First-principles data

| compound | symmetry | theory | calculated bandgap [eV] | measured |
|---|---|---|---|---|
| KTaCl6 | F-43m | HSE06 hybrid DFT | 3.88 | - |
| orthorhombic LiYZr2O6 | Pca2_1, #29 | HSE06 hybrid DFT | 6.03 | - |
| triclinic In3PH2Te3 | P1, #1 | HSE06 hybrid DFT | 2.49 | - |
| corundum-type Mg4Ta2O9 | P-3c1 | HSE06 hybrid DFT | 6.03 | - |
| monoclinic K2LiVBr6 | C2/m, #12 | r2SCAN+rVV10 | 0.91 | - |
| orthorhombic CsAuO | Cmcm, #63 | r2SCAN+rVV10 | 1.68 | - |
| K2PtCl6-type Rb2TeCl6 | - | r2SCANh | 3.31 | optical gap 2.38 eV (300 K, diffuse reflectance) |
| monoclinic KN3 | C2/m, #12 | HSE06 hybrid DFT | 5.30 | - |
| Li2InIO6 | R3 | DFT (PBE) | 1.54 | - |
| monoclinic PbAlF5 | C2/m, #12 | HSE06 hybrid DFT | 6.72 | - |
| tetragonal KEuMn2O6 | P4/mmm, #123 | r2SCAN meta-GGA | 0.35 | - |
| tetragonal Tl2HgF4 | P4/mmm, #123 | HSE06 hybrid DFT | 2.70 | - |
| orthorhombic Co2C | Pnnm, #58 | DFT (PBE) | 0.00 | - |
| NaSr4As2Te | I4/mcm | DFT (PBE) | 0.00 | - |
| orthorhombic NaBF4 | C222_1, #20 | DFT (PBE) | 7.16 | - |
| Sr2AgO2I | R-3m | HSE06 hybrid DFT | 3.79 | - |